Computed values

Q: What does PBE give for Li2AgCu2Cl5 in C2/m?
A: The hole mass (harmonic mean over directions) is 2.977 m_e, the shear modulus (Hill average) is 6.44 GPa, the Young's modulus (Hill average) is 17.29 GPa, the highest zone-centre vibration of the computed cell is 386.7 cm⁻¹, the Poisson's ratio (Hill average) is 0.341 and the longitudinal speed of sound in a polycrystal is 2.861 km/s.

As measured, BN (cubic, F-43m) has an electron affinity of -0.3 eV.
Q: What does rSCAN give for the (110) surface of BN in F-43m (12.7 Å film)?
A: The electron affinity is 3.88 eV.

Task: estimate the LDA result for the (112̄0) face of Ge₆SiC in P3m1 (d_slab = 3.8 Å).
Answer: ionization potential 4.62 eV

Q: What does PBE0 give for ZnSiO3 in Imm2?
A: The theoretical widest gap near the Fermi level is 4.869 eV and the theoretical gap between filled and empty levels is 4.869 eV.

Q: What does WC give for the (110) face of CsCl-type LiHg in Pm3̄m (d_slab = 4.6 Å)?
A: The work function is 3.38 eV.

Q: What does r2SCAN give for V_O× in rutile-type RhO₂ (24-atom supercell, O-rich conditions)?
A: The defect formation energy is 3.16 eV.

Q: What does PET-OMAD-S (machine-learned potential) give for the (112̄0) face of In₂NAs in P3m1 (d_slab = 3.9 Å)?
A: The surface energy is 0.31 J/m².

Task: estimate the PBEsol result for SnCuPF in P4/mmm.
Answer: lattice constant a 3.888 Å and lattice constant c 4.477 Å

Q: What does HSE06 give for a two-dimensional (2D) nanosheet of Zn₂PBr in R3m (2-layer slab) (remark: doubtful)?
A: The ionization potential is 4.60 eV.

Task: estimate the PET-OMat-S (machine-learned potential) result for ScCrFeCoO6 in R3.
Answer: volume 10.3 Å³ per atom

Measurements on CuZr (Pm-3m) find a = 3.262 Å (experimental value quoted from Pearson's handbook). Measurements on CuZr (amorphous) find a density of 7.3 g/cm³ (melt-spun metallic glass ribbon).
Q: What does PBEsol give for CuZr in Pm3̄m?
A: The lattice constant a is 3.226 Å, the density is 7.654 g/cm³, the mean distance to the nearest neighbour is 2.794 Å and the mean distance from Zr to its 8 nearest neighbours is 2.794 Å.

Q: What does LDA give for the (100) face of SiWO₄ in Cmmm (d_slab = 12.7 Å) (remark: doubtful: it includes the strain energy of another functional's geometry)?
A: The surface energy is 1.79 J/m².